DFT results

compound  space group  theory  result  experiment
orthorhombic BiTaO4  Pnna, No. 52  HSE  electronic dielectric constant 4.94; minimum optical phonon frequency at q = 0 37 1/cm; top of the phonon spectrum at Γ with the LO–TO correction applied 916 1/cm  -
monoclinic Na2LiAgAu2Se3  C2/m, No. 12  r²SCANh  electronic dielectric constant 4.85; minimum optical phonon frequency at q = 0 -5 1/cm; top of the phonon spectrum at Γ with the LO–TO correction applied 292 1/cm  -
FeVO4  C2/m  HSE06, on the structure from r²SCAN+U  electronic dielectric constant 5.52  -
layered perovskite Sr2Nb2O7  Cmc21, No. 36  r²SCAN  electronic dielectric constant 4.36; minimum optical phonon frequency at q = 0 50 1/cm; top of the phonon spectrum at Γ with the LO–TO correction applied 867 1/cm; average frequency of the IR-active modes 93 1/cm  -
orthorhombic Sr2CuO3  Immm, No. 71  HSE06, on the structure from r²SCAN+U  electronic dielectric constant 4.18  -
monoclinic CuAlGeSiN4  Pc, No. 7  r²SCAN  electronic dielectric constant 5.36  -
monoclinic AcZrNbO6  P21/c, No. 14  PBE0  electronic dielectric constant 4.36; minimum optical phonon frequency at q = 0 57 1/cm; top of the phonon spectrum at Γ with the LO–TO correction applied 841 1/cm  -
monoclinic ZnWO3F2  C2/m, No. 12  r²SCANh  electronic dielectric constant 3.09; minimum optical phonon frequency at q = 0 62 1/cm; top of the phonon spectrum at Γ with the LO–TO correction applied 1052 1/cm  -
monoclinic LuB3O6  Cc, No. 9  r²SCAN  electronic dielectric constant 2.91; minimum optical phonon frequency at q = 0 66 1/cm; top of the phonon spectrum at Γ with the LO–TO correction applied 1568 1/cm  -
tetragonal FeAl2O4  I41/amd, No. 141  HSE06, on the structure from r²SCAN+U  electronic dielectric constant 3.34  -
monoclinic WO2(SeO3)  P21/m, No. 11  r²SCAN  electronic dielectric constant 4.27  -
alpha-BiB3O6  C2, No. 5  r²SCANh  electronic dielectric constant 3.21; minimum optical phonon frequency at q = 0 136 1/cm; top of the phonon spectrum at Γ with the LO–TO correction applied 1546 1/cm  electronic permittivity = 2.9 (monoclinic, single crystal, along b, 300 K, polarized IR reflectivity)
Sn3GeS4  R3  r²SCANh  electronic dielectric constant 9.21; minimum optical phonon frequency at q = 0 35 1/cm; top of the phonon spectrum at Γ with the LO–TO correction applied 309 1/cm  -
cubic Na3Li3Fe3(PO4)4  I213, No. 199  HSE06, on the structure from r²SCAN+U  electronic dielectric constant 2.54  -
cubic BSb  -  HSEsol  electronic dielectric constant 10.10; minimum optical phonon frequency at q = 0 626 1/cm; top of the phonon spectrum at Γ with the LO–TO correction applied 643 1/cm  -
orthorhombic KLuMo2O8  Pbcn, No. 60  r²SCAN  electronic dielectric constant 3.35; minimum optical phonon frequency at q = 0 18 1/cm; top of the phonon spectrum at Γ with the LO–TO correction applied 972 1/cm  -
monoclinic YNbO4  P2/c, No. 13  r²SCAN  electronic dielectric constant 4.55; minimum optical phonon frequency at q = 0 138 1/cm; top of the phonon spectrum at Γ with the LO–TO correction applied 842 1/cm; wavenumber of the lowest infrared-active vibration 182 1/cm; static birefringence Δn(0) 0.89  -
rhombohedral Hg3SnO2F6  R-3m, No. 166  B3LYP  electronic dielectric constant 3.15; minimum optical phonon frequency at q = 0 35 1/cm; top of the phonon spectrum at Γ with the LO–TO correction applied 591 1/cm  -
tetragonal GaSiSb  P41212, No. 92  r²SCANh  electronic dielectric constant 12.31; minimum optical phonon frequency at q = 0 43 1/cm; top of the phonon spectrum at Γ with the LO–TO correction applied 403 1/cm  -
ZnTiMoO6  R3  r²SCANh  electronic dielectric constant 4.89; minimum optical phonon frequency at q = 0 51 1/cm; top of the phonon spectrum at Γ with the LO–TO correction applied 902 1/cm  -
rhombohedral Gd3LuGe4O14  R-3m, No. 166  HSE06, on the structure from r²SCAN  electronic dielectric constant 4.02  -
cubic La2W3O12  Ia-3d, No. 230  r²SCAN0  electronic dielectric constant 2.54; minimum optical phonon frequency at q = 0 14 1/cm; top of the phonon spectrum at Γ with the LO–TO correction applied 1027 1/cm  -
orthorhombic CaTiO3  Pbcm, No. 57  r²SCANh  electronic dielectric constant 5.01; minimum optical phonon frequency at q = 0 54 1/cm; top of the phonon spectrum at Γ with the LO–TO correction applied 845 1/cm  CaTiO3 (perovskite, Pnma): electronic permittivity = 6.3
tetragonal RbTlHg2Cl6  P4/mmm, No. 123  HSEsol  electronic dielectric constant 3.82; minimum optical phonon frequency at q = 0 -18 1/cm; top of the phonon spectrum at Γ with the LO–TO correction applied 327 1/cm  -
orthorhombic CaSiAs2  Pna21, No. 33  r²SCAN  electronic dielectric constant 9.40; minimum optical phonon frequency at q = 0 46 1/cm; top of the phonon spectrum at Γ with the LO–TO correction applied 437 1/cm; average frequency of the IR-active modes 171 1/cm  -
tetragonal Na3PO4  I-42m, No. 121  r²SCAN  electronic dielectric constant 2.18; minimum optical phonon frequency at q = 0 131 1/cm; top of the phonon spectrum at Γ with the LO–TO correction applied 1081 1/cm; average frequency of the IR-active modes 225 1/cm  -
rhombohedral LiCuTiO3  R3c, No. 161  HSE  electronic dielectric constant 5.41; minimum optical phonon frequency at q = 0 -64 1/cm; top of the phonon spectrum at Γ with the LO–TO correction applied 762 1/cm  -
triclinic Ca2ScNbSi2O10  P-1, No. 2  PBE0  electronic dielectric constant 3.39; minimum optical phonon frequency at q = 0 100 1/cm; top of the phonon spectrum at Γ with the LO–TO correction applied 1027 1/cm  -
monoclinic WO3  P21/c, No. 14  r²SCAN  electronic dielectric constant 5.24; minimum optical phonon frequency at q = 0 47 1/cm; top of the phonon spectrum at Γ with the LO–TO correction applied 1076 1/cm; average frequency of the IR-active modes 132 1/cm  WO3 (phase not stated): electronic permittivity = 5 (298 K, evaporated film)
monoclinic Na6Cu3Ti2SnO12  C2/m, No. 12  HSE06, on the structure from r²SCAN+U  electronic dielectric constant 3.86  -
triclinic Gd5Sc3O12  P-1, No. 2  HSE06, on the structure from r²SCAN  electronic dielectric constant 4.17  -
orthorhombic Sc2O3  Amm2, No. 38  r²SCAN  electronic dielectric constant 3.82; minimum optical phonon frequency at q = 0 204 1/cm; top of the phonon spectrum at Γ with the LO–TO correction applied 783 1/cm; average frequency of the IR-active modes 336 1/cm  Sc2O3 (Ia-3): electronic permittivity = 4 (square of refractive index)